Simulation summary

PBE+D3(BJ) predicts that MgHgCl4 [P-4m2] (at 4 GPa) has a volume of 22.0 Å³ per atom.
PET-MAD-S 1.6 (machine-learned potential) gives cristobalite-type AlPO4 [I-4] a volume of 15.5 Å³ per atom. When AlPO4 (P3121) is measured, the volume is 12.86 Å³/atom (diffraction).
GGA-PBE predicts that Hf3P2S3 [P-62m, No. 189] has a volume of 19.4 Å³ per atom.
GGA-PBEsol predicts that pyrite CoS2 (spins ferromagnetic) has a volume of 13.1 Å³ per atom. As measured, CoS2 (Pa-3) has a volume of 14.16 Å³/atom (295 K, diffraction).
GGA-PBEsol predicts that W2Ti2C3Si [P-3m1, No. 164] has a volume of 11.3 Å³ per atom.
SCAN predicts that B2 LuAu [Pm-3m] (-1% biaxial strain in the (111) plane) has a volume of 20.6 Å³ per atom. Experimentally, unstrained LuAu (Pm-3m) has a volume of 21.35 Å³/atom (diffraction).
PET-MAD-S 1.6 (machine-learned potential) gives HfTiO4 [P-4m2, No. 115] (at 6 GPa) a volume of 10.2 Å³ per atom.
GGA-PBEsol predicts that Ge6STe5 [P1] (+1.5% biaxial strain in the (001) plane) has a volume of 25.5 Å³ per atom.
MACE-MPA-0 (machine-learned potential) gives MoP [I41md, No. 109] a volume of 13.8 Å³ per atom. Measurements on MoP (P-6m2) find a volume of 14.35 Å³/atom (diffraction).
GGA-PBEsol predicts that InGaPAs [P3m1, No. 156] (-0.8% biaxial strain in the (0001) plane) has a volume of 23.7 Å³ per atom.
MACE-MPA-0 (machine-learned potential) predicts that In2Al3P2As3 [R3m, No. 160] (-0.5% biaxial strain in the (11-20) plane) has a volume of 24.3 Å³ per atom.
GGA-PBEsol predicts that PdMnTe2Se2 [P2/m, No. 10] has a volume of 21.8 Å³ per atom.
PBE+D3(BJ) predicts that AlB3N2P2 [P3m1, No. 156] (-1.2% biaxial strain in the (0001) plane) has a volume of 10.4 Å³ per atom.
GGA-PBE gives Al2AsP [R3m, No. 160] (+1% biaxial strain in the (11-20) plane) a volume of 22.5 Å³ per atom.
GGA-PBEsol gives TlBiSe2 [R-3m, No. 166] (+1% biaxial strain in the (0001) plane) a volume of 28.8 Å³ per atom.
MACE-MPA-0 (machine-learned potential) predicts that Sr2RuNbO6 [P4/mmm, No. 123] (+3% biaxial strain in the (001) plane) has a volume of 13.8 Å³ per atom.
GGA-PBEsol predicts that Ge2AlTaO6 [P4/mmm, No. 123] has a volume of 11.4 Å³ per atom.
GGA-PBEsol gives langasite-type Sr3Ga3Si2TaO14 a volume of 13.1 Å³ per atom. In experiments on it, the volume is 13.15 Å³/atom (diffraction).
r2SCAN meta-GGA predicts that PbBaZr2O6 [P4/mmm, No. 123] (+1% uniaxial strain along [100]) has a volume of 14.7 Å³ per atom.
PBE+U predicts that CaInCrF6 [P321, No. 150] has a volume of 16.6 Å³ per atom.
DFT-LDA predicts that ScGa3O6 [Cm, No. 8] has a volume of 10.3 Å³ per atom.
PET-OMat-S (machine-learned potential) predicts that Pt4Pd2GeSi2 [Immm, No. 71] has a volume of 16.2 Å³ per atom.
PET-OMat-S (machine-learned potential) gives Mg2Co3O5 [I-4m2, No. 119] (at 12 GPa) a volume of 11.2 Å³ per atom.
r2SCAN meta-GGA gives Th2N2BrCl [P21/m, No. 11] a volume of 20.6 Å³ per atom.
GFN1-xTB (tight binding) predicts that anti-CdI2-type Ti2O [P-3m1] (+1.5% biaxial strain in the (0001) plane) has a volume of 12.8 Å³ per atom.
DFT-LDA gives cubic Ca2Sn a volume of 33.8 Å³ per atom.
r2SCAN+rVV10 gives InGaZnO4 [R3m, No. 160] (+1.6% biaxial strain in the (0001) plane) a volume of 11.7 Å³ per atom.
GGA-PBEsol gives ZnSnPAs [I212121] (-1.5% uniaxial strain along [001]) a volume of 23.5 Å³ per atom.
GGA-PBE gives Ti3Co3Si2Ge [P-6, No. 174] (-2% biaxial strain in the (0001) plane) a volume of 12.9 Å³ per atom.
DFT-LDA gives InNa3O2 [Pmmm, No. 47] a volume of 16.2 Å³ per atom.
GGA-PBE predicts that Pb6SeTe5 [C2/m, No. 12] has a volume of 34.4 Å³ per atom.
GGA-PBE predicts that HfTi4N5 [Immm, No. 71] (at 2 GPa) has a volume of 10.0 Å³ per atom.